With PET-MAD-S 1.6 (machine-learned potential), we obtain for ordered Ge0.9Si0.1 [I-4m2, no. 119] (shear strain of +2.4% between the [001] and [100] directions) (remark: without LO-TO splitting) a top zone-centre optical mode of 386 1/cm.
Calculations on gallium orthotantalate [I41/amd, no. 141] with PBEsol (remark: without LO-TO splitting) yield a top zone-centre optical mode of 923 1/cm.
With SevenNet-l3i5 (machine-learned potential), we obtain for Fe3NiSb4 [P2/m, no. 10] (remark: without LO-TO splitting) a top zone-centre optical mode of 233 1/cm.
With PBE, we obtain for ordered Ge1.5Si1.5N4 [R3, no. 146] (remark: without LO-TO splitting) a top zone-centre optical mode of 882 1/cm.
Calculations on a 2D form of niobium(IV) sulfide with r2SCAN (remark: without LO-TO splitting) yield a top zone-centre optical mode of 400 1/cm.
Calculations on ordered Sn0.25Si0.25Ge0.5 [P3m1, no. 156] (-1.2% uniaxial strain parallel to [11-20]) with PBE (remark: without LO-TO splitting) yield a top zone-centre optical mode of 363 1/cm.
Calculations on Pt3Ag5 [Pm] with SevenNet-0 (machine-learned potential) (remark: without LO-TO splitting) yield a top zone-centre optical mode of 169 1/cm.
In experiments on unstrained InSb (zinc blende, F-43m), the highest zone-centre phonon is 180 cm⁻¹ (Raman spectroscopy). Calculations on indium monoantimonide-I ((001) biaxial strain, ε = +3%) with r2SCAN (remark: without LO-TO splitting) yield a top zone-centre optical mode of 168 1/cm.
Calculations on La2Au4AgGa [R-3m, no. 166] with MACE-MPA-0 (machine-learned potential) (remark: without LO-TO splitting) yield a top zone-centre optical mode of 111 1/cm.
Calculations on γ-titanium monohydride [P42/mmc, no. 131] ((001) biaxial strain, ε = +2.4%) with PBEsol (remark: without LO-TO splitting) yield a top zone-centre optical mode of 1425 1/cm.
With SevenNet-l3i5 (machine-learned potential), we obtain for ordered Sc0.5In0.5N [R-3m, no. 166] (remark: without LO-TO splitting) a top zone-centre optical mode of 610 1/cm.
With PET-OMAD-S (machine-learned potential), we obtain for a sheet of AlN (remark: without LO-TO splitting) a top zone-centre optical mode of 867 1/cm.
Calculations on InGa6P2Sb5 [R3m, no. 160] with SevenNet-l3i5 (machine-learned potential) (remark: without LO-TO splitting) yield a top zone-centre optical mode of 331 1/cm.
With PET-MAD-S 1.6 (machine-learned potential), we obtain for B2 CoGa [Pm-3m] (-1.6% uniaxial strain along [111]) (remark: without LO-TO splitting) a top zone-centre optical mode of 267 1/cm.
With PBEsol+D3, we obtain for CsCdI2Br [Pmmm, no. 47] (+2.4% uniaxial strain parallel to [010]) (remark: without LO-TO splitting) a top zone-centre optical mode of 137 1/cm.
In experiments on CuInSe2 (I-42d), the highest zone-centre phonon is 212 cm⁻¹ (unpolarised far-infrared reflectivity). Calculations on copper indium selenide [P3m1, no. 156] with LDA (remark: without LO-TO splitting) yield a top zone-centre optical mode of 226 1/cm.
With vdW-DF-cx, we obtain for MoRu [P-6m2, no. 187] (remark: without LO-TO splitting) a top zone-centre optical mode of 168 1/cm.
With PET-MAD-S 1.6 (machine-learned potential), we obtain for sodium aluminum molybdate [P2, no. 3] (remark: without LO-TO splitting) a top zone-centre optical mode of 898 1/cm.
Calculations on rubidium tribromoplumbate [Pm-3m, no. 221] (at the lattice parameters of RbCdBr3) with r2SCAN (remark: without LO-TO splitting) yield a top zone-centre optical mode of 195 1/cm.
Calculations on nickel disilicide [Fm-3m, no. 225] (-4.5% [001] uniaxial strain, lateral dimensions fixed) with GFN1-xTB (tight binding) (remark: without LO-TO splitting) yield a top zone-centre optical mode of 281 1/cm.
With PBE, we obtain for ordered W0.5Mo0.5N [P63/mmc, no. 194] (remark: without LO-TO splitting) a top zone-centre optical mode of 554 1/cm.
With PET-OMAD-S (machine-learned potential), we obtain for hafnium monosilicide [Fm-3m, no. 225] (remark: without LO-TO splitting) a top zone-centre optical mode of 345 1/cm.
With PET-OMat-S (machine-learned potential), we obtain for YFO [Pm-3m, no. 221] (remark: without LO-TO splitting) a top zone-centre optical mode of 694 1/cm.
With GFN1-xTB (tight binding), we obtain for B3PAs2 [Imm2, no. 44] (remark: without LO-TO splitting) a top zone-centre optical mode of 737 1/cm.